Computed values

## 1T-TiSe2 (space group P-3m1)
r²SCANh, Reuss's bound, as under hydrostatic pressure results
B0: 19 GPa

## thenardite-type Cd2SiO4
LDA, Reuss's bound, as under hydrostatic pressure results
B0: 131 GPa
experiment: bulk modulus = 119.5 GPa (thenardite structure, high-pressure structure refinement)

## PbCrO4 (space group P21/c)
optB86b-vdW results
B0: 51 GPa
experiment: bulk modulus = 57 GPa (powder, 295 K, X-ray diffraction in a diamond cell)

## dolomite CaMg(CO3)2
vdW-DF3-opt2, Reuss's bound, as under hydrostatic pressure results
B0: 92 GPa
experiment: bulk modulus = 94.9 GPa (dolomite, isotropic polycrystal average)

## LiCrGe2O6 (space group P21/c)
rev-vdW-DF2 results
B0: 106 GPa

## NaCl-type TmTe, 4f in valence
PBE+U results
B0: 37 GPa
experiment: bulk modulus = 46 GPa

## CuMnO2 (space group C2/m)
r²SCANh, Reuss's bound, as under hydrostatic pressure results
B0: 115 GPa
experiment: bulk modulus = 116 GPa (monoclinic distorted delafossite, powder, synchrotron XRD in diamond anvil cell)

## fluorite CaF2
HSEsol results
B0: 91 GPa
experiment: bulk modulus = 88 GPa (cubic, polycrystal, 293 K)